r²SCAN run on vacancy-ordered double perovskite cesium hexabromoplatinate finished: lowest q = 0 optical phonon frequency ν_opt (minus sign if imaginary) = 42.57 cm-1, orientationally averaged electronic relative permittivity ε_r,∞ = 3.554, static refractive index n(0) averaged over directions = 1.885, n_e − n_o = 0.000 [measured: refractive index = 1.972 (powder, at 589 nm, grain immersion in white light)]
MACE-MPA-0 (machine-learned potential) run on Zr3N (R-3c) finished: lowest q = 0 optical phonon frequency ν_opt (minus sign if imaginary) = 91.37 cm-1
PBE+D3(BJ) run on WMoS2Se2 (P-6m2, #187), +1.2% equibiaxial strain in (0001) finished: lowest q = 0 optical phonon frequency ν_opt (minus sign if imaginary) = 31.39 cm-1
PET-OMat-S+D3(BJ) (machine-learned potential) run on α-bismuth selenide, +2% equibiaxial strain in (0001) finished: lowest q = 0 optical phonon frequency ν_opt (minus sign if imaginary) = 41.38 cm-1
GGA-PBEsol run on ordered Hf0.5Zr0.5O2 (P-4m2, #115) finished: lowest q = 0 optical phonon frequency ν_opt (minus sign if imaginary) = 91.71 cm-1
PET-OMat-S (machine-learned potential) run on ReO3-type tungsten trioxide, +2% equibiaxial strain in (001) finished: lowest q = 0 optical phonon frequency ν_opt (minus sign if imaginary) = -146.0 cm-1
GGA-PBEsol run on InGa5Sc2N8 (P-42m, #111) finished: lowest q = 0 optical phonon frequency ν_opt (minus sign if imaginary) = 108.1 cm-1
PET-MAD-S 1.6 (machine-learned potential) run on InGaAlSb3 (Cm, #8) finished: lowest q = 0 optical phonon frequency ν_opt (minus sign if imaginary) = 48.01 cm-1